Calculated properties

HSE06 run on Si2N2O, Li migration by the interstitial mechanism, orthorhombic, charge +1 (remark: this method missed its lab check) finished: migration barrier along [0 0 1] = 0.11 eV
r2SCAN run on weberite-type Gd3NbO7 (C2221), gadolinium–niobium anti-site defect pair, charge: 0 finished: energy cost of swapping two nearby atoms = 1.50 eV
HSE06 run on rutile SnO2 (P42/mnm), pair made of N incorporated on the O sublattice and Zn incorporated on the Sn sublattice (N(O)–Zn(Sn)) finished: total magnetic moment in charge state +3 = 0 Bohr magnetons, total magnetic moment in charge state +2 = 1 Bohr magnetons, total magnetic moment in charge state 0 = 1 Bohr magnetons, total magnetic moment in charge state -2 = 1 Bohr magnetons
r2SCAN run on rhombohedral In2(CN2)3(10-11) surface (R-3c), terminated by CN2 over InN finished: calculated surface electronic gap = 1.95 eV
r2SCAN with HSE06 band edges run on hexagonal RbMgF3 (P63/mmc), Li incorporated on the Mg sublattice (Li(Mg)), crystallographic site 4f, x/a = 1/3, y/b = 2/3, z/c = 0.65 (remark: further charges may be stable) finished: (0/-) CTL above the VBM = 3.13 eV, (0/-) CTL below the CBM = 6.17 eV
r2SCAN+rVV10 run on tetragonal LaSbS(101) surface (P4/nmm), terminated by S over Sb finished: mean in-plane tensile surface stress = 0.8 N/m
r2SCAN run on UNiGa (P-62m) finished: magnetization M = 0.00 μ_B/atom [expt.: saturation moment per atom = 0.433 μB (single crystal, along c)]
HSE06 run on InPS4 (I-4), (001) surface, ending in half a plane of In over 2 S, from the bulk band edges finished: ionization energy = 7.28 eV
r2SCAN+rVV10 run on NaCl-type CsH(110) surface, terminated by half a plane of CsH over CsH, from the bulk band edges finished: ionization energy = 3.40 eV
r2SCAN run on β-WSi2(10-10) surface, terminated by half a plane of Si over W, from the bulk band edges finished: ionization energy = 4.24 eV
r2SCAN run on V0.25La0.75Pd3 (Pm-3m), configurationally random alloy finished: cell volume per atom = 17.6 Å³ per atom
HSE06 run on wurtzite-derived Mg2PN3, Cu incorporated on the Mg sublattice (Cu(Mg)) finished: (0/-) CTL above the VBM = 1.66 eV, (0/-) CTL below the CBM = 3.41 eV
r2SCAN+rVV10 run on trigonal Mg2Ga2Se2S3 (P-3m1) finished: exfoliation energy = 15.9 meV/Å², E_exf = 22 meV per atom, monolayer ionization potential = 5.74 eV, electron affinity (EA) of a single layer = 3.53 eV, layer thickness between outermost atomic planes = 12.22 angstrom
r2SCAN+rVV10 run on monoclinic Ag2TeO3 (C2/m) finished: cell volume per atom = 18.4 Å³ per atom [expt.: Ag2TeO3 (P21/c): volume = 15.13 Å³/atom (diffraction)]
r2SCAN run on delafossite CuScO2(11-20) surface (R-3m), terminated by CuScO2 over CuScO2 finished: shift of the outer Cu atoms toward the vacuum, relative to the slab midplane = -0.17 angstrom, shift of the outer Sc atoms toward the vacuum, relative to the slab midplane = -0.19 angstrom, shift of the outer O atoms toward the vacuum, relative to the slab midplane = -0.06 angstrom
HSE06 run on tetragonal Ba3Sn2(102) surface (P43212), terminated by Ba over Ba and 2 Ba, from the bulk band edges finished: electron affinity (EA) = 1.58 eV
r2SCAN run on orthorhombic Ba2PdPtIn4(001) surface (Amm2), terminated by Ba over 2 In and Pd finished: workfunction = 2.23 eV
r2SCAN+rVV10 with HSE06 band edges run on tetragonal HgZnTe2 (P-4m2), Zn monovacancy (V(Zn)), under the most favorable growth conditions for the defect (remark: further charges may be stable) finished: charge-state +3 formation energy (EF at the VB maximum) = 1.98 eV, charge-state +2 formation energy (EF at the VB maximum) = 1.66 eV, charge-state +1 formation energy (EF at the VB maximum) = 1.60 eV, charge-state 0 formation energy (EF at the VB maximum) = 1.27 eV, charge-state -2 formation energy (EF at the VB maximum) = 1.53 eV
r2SCAN with HSE06 band edges run on Dion–Jacobson CsBa2Ta3O10, Ti incorporated on the Ta sublattice (Ti(Ta)), crystallographic site 1d, (x, y, z) = (0.5, 0.5, 0.5) (remark: further charges may be stable) finished: photoluminescence linewidth at room temperature for recombination of a conduction-band electron with the defect in charge state 0 = 0.63 eV
r2SCAN+rVV10 run on tetragonal Sr3Cu2O4Br2 (I4/mmm) finished: magnetization M = 0.00 μ_B/atom
r2SCAN run on Y0.5In1.5O3 (Ia-3), random alloy finished: heat of mixing = 25.5 meV per atom, regular solution parameter Ω = 0.340 eV per shared site, ρ_calc = 6.48 g/cm³, relative excess volume V^E/V_Vegard = 0.2 %
HSE06 run on 4H-SiC, pair made of F at an interstitial site and F at an interstitial site (F(i)–F(i)) (remark: the host may rearrange around F_i–F_i(+2)) finished: total magnetic moment in charge state +2 = 0 Bohr magnetons
r2SCAN run on Ag1.875Cu1.125PS4 (Pmn21), configurationally random alloy finished: ΔHf = -0.29 eV per atom
r2SCAN run on tetragonal Sr2NiScPO3 (P4/nmm) finished: cell volume per atom = 15.5 Å³ per atom
HSE06 run on molybdenite (MoS2) (P63/mmc), In incorporated on the Mo sublattice (In(Mo)) (remark: further charges may be stable) finished: ZPL energy for electron capture by the 0 charge state = 1.00 eV, lattice reorganization energy λ (e⁻ capture, initial q = 0) = 0.04 eV, free-to-bound emission peak (radiative electron capture, initial q = 0) = 0.96 eV, photoluminescence linewidth at room temperature for recombination of a conduction-band electron with the defect in charge state 0 = 0.11 eV
HSE06 run on rhombohedral Zr2Ru3Sb2(01-12) surface (R3m), terminated by Ru over 2 Zr, from the bulk band edges finished: electron affinity (EA) = 2.47 eV
r2SCAN+U+rVV10 run on monoclinic Rb2WBr6(001) surface (C2/m), terminated by RbBr3 over W, from the bulk band edges finished: ionization energy = 6.03 eV
r2SCAN with HSE06 band edges run on cubic AlN (Fm-3m), C incorporated on the N sublattice (C(N)), under the most favorable growth conditions for the defect (remark: further charges may be stable) finished: midgap formation energy = 0.37 eV
r2SCAN run on β-CaSiO3(10-1) surface (P-1), terminated by O (out of Ca2O) over 2 Ca (out of Ca2O) and O finished: surface energy γ = 0.91 J/m²
r2SCAN with HSE06 band edges run on Na14Cd2O9 (P-3), Mg on Na's site, site 6g at 0.04 0.36 0.09 finished: (+/0) CTL above the VBM = 2.79 eV, (+/0) CTL below the CBM = 0.09 eV
HSE06 run on rhombohedral LiTaO3 (R3c), Ar(i) migration, q = 0 finished: barrier to long-range migration in three dimensions = 2.49 eV
HSE06 run on Sc0.375Y0.625VO4 (I41/amd), configurationally random alloy finished: calculated fundamental gap including spin–orbit effects = 4.33 eV, calculated band gap bowing parameter = 0.14 eV